Within MN12-SX, Y2MgSiO6 (R-3) is found to have a calculated band gap of 7.2 eV.

Within HSE06, WCrN2 (Cm) (-1.5% (001) biaxial strain) is found to have a calculated band gap of 0.0 eV.

Within PBEsol+SOC, MnSe (P63/mmc) (moments aligned ↑↑↓↓) is found to have a density of states within about 0.4 eV of the Fermi level of 0.725 states/eV per atom, a largest spin moment on one atom of 3.666 μB, a largest orbital moment on one atom, in size of 0.024 μB and an energy relative to the parallel start of -38.86 meV per Mn atom.

OsCl4 (Cmmm) (+2% biaxial strain in the (001) plane) was studied in HSE06+D3, where its lattice constant a equals 8.238 Å, its lattice constant b equals 8.890 Å, its lattice constant c equals 3.580 Å, its density equals 4.206 g/cm³, its mean distance to the nearest neighbour equals 2.302 Å and its shortest distance from Cl to its first shell of neighbours equals 2.253 Å. As measured, OsCl4 (Cmmm) has a = 7.929, b = 8.326, c = 3.56 Å (experimental cell quoted from Inorg. Chem. 16, on the paper's own axes). As measured, unstrained OsCl4 (phase not stated) has a density of 4.38 g/cm³ (293 K).